DFT results

We ran DFT-PBEsol on cubic Ca3Cu4Ga4 (I-43m, cubic) (remark: without LO-TO splitting) and found that its top zone-centre optical mode is 291 cm^-1.
When the point defect V_{N}^{0} (next to 3 In and 1 Sc) in rhombohedral ScIn3GaN5 (R3m, rhombohedral) (30-atom cell) is calculated with DFT (r2SCAN), the average outward relaxation of the first-neighbor shell around the defect is -0.101 angstrom and the displacement d_max of the most displaced host atom is 0.119 angstrom.
We ran MS-PBEl on trigonal Nb4Mo3Ru2 (P-3m1, trigonal) and found that its density of states N(E) averaged over approximately E_F ± 0.2 eV is 0.639 states/eV per atom.
We ran hybrid DFT (HSE06) on the point defect Br_{Se} (site 1 of 2) in triclinic MgGaAlSe2Te2 (P1, triclinic) (1 in 10) and found that its lattice parameter along the a axis is 5.995 angstrom, its cell length b is 6.088 angstrom, its length of lattice vector c is 7.092 angstrom, its average distance from the dopant site to its 3 nearest neighbors is 2.730 angstrom and its volume change per atom is 1.977 %.
We ran SG4 on a freestanding sheet of monoclinic Sb2SeTe2 (P2/m, monoclinic) (1 layer) (remark: doubtful: it includes the strain energy of another functional's geometry) and found that its formation enthalpy is -0.1 eV atom⁻¹.
We ran hybrid DFT (HSE06) on the (10-10) face of trigonal Ga2AlAs3 (P31m, trigonal) (18.0 Å film) and found that its calculated band gap is 1.7 eV.
We ran DFT (r2SCAN) on the point defect V_{Ge}^{0} (next to 1 Ge and 4 Mn) in tetragonal La2Mn3ZnGe4 (P-4m2, tetragonal) (30-atom cell) and found that its density of states N(E) averaged over approximately E_F ± 0.4 eV is 0.440 states/eV per atom, its degree of spin polarisation around E_F is -34.28 %, its net μ_spin per cell is 36.2 μB and its largest local spin magnetic moment μ_spin is 4.123 μB.
We ran DFT (r2SCAN) on SiSn (Fmmm) and found that its formation enthalpy is 0.3 eV atom⁻¹.
When the point defect Li_{i}^{0} in monoclinic Cd2Zn4S5Se (Cm, monoclinic) (36-atom cell, from the pure elements) is calculated with PBEsol+D3(BJ) (remark: doubtful: it includes the strain energy of another functional's geometry), the formation energy E_f is -0.2 eV.
When Heusler Co2FeSi is calculated with hybrid DFT (HSE06), the density of states N(E) averaged over approximately E_F ± 0.4 eV is 0.114 states/eV per atom, the degree of spin polarisation around E_F is 99.75 % and the largest local spin magnetic moment μ_spin is 3.314 μB. Measurements on it find an ordered moment of 2.6 μB (L2_1 full Heusler, for Fe, 300 K, XMCD at L2).
When the point defect V_{La}^{0} in rhombohedral LaScFe2O6 (R3, rhombohedral) (40-atom cell) is calculated with DFT-PBEsol (remark: doubtful: the moment doesn't fit the electron count, so bands are partly filled on this k-mesh), the density of states N(E) averaged over approximately E_F ± 0.4 eV is 0.439 states/eV per atom, the degree of spin polarisation around E_F is -68.65 %, the net μ_spin per cell is 26.84 μB and the largest local spin magnetic moment μ_spin is 3.418 μB.
When the (100) face of tetragonal Li2AgAsS4 (I-42m, tetragonal) (8.3 Å film) is calculated with MACE-MPA-0+D3(BJ) (machine-learned potential), the surface formation energy is 0.7 J m⁻².
We ran DFT-PBEsol on AgInS2 (C2/m) and found that its atomic volume is 24 Å3/atom. When AgInS2 (R-3m) is measured, the volume is 19.76 Å³/atom (diffraction).
When tetragonal ordered In0.5Al0.5P (I-42d, tetragonal) is calculated with GW (G0W0@r²SCAN), the calculated band gap is 2.3 eV. Experiment gives In0.5Al0.5P (alloy, F-43m) a smallest direct gap of 2.69 eV (film, 5 K).
When 1T-PdS2 (P-3m1, trigonal) is calculated with HSE06+D3(BJ), the density of states N(E) averaged over approximately E_F ± 0.4 eV is 0.220 states/eV per atom.
We ran DFT (r2SCAN) on the (100) face of tetragonal Pt7Ga2Sn (I4/mmm, tetragonal) (8.1 Å film) and found that its mean nearest-neighbor separation is 2.552 angstrom, its separation of the film's two opposite outermost atomic planes is 6.434 angstrom and its minimum atomic pair distance r_min is 2.481 angstrom.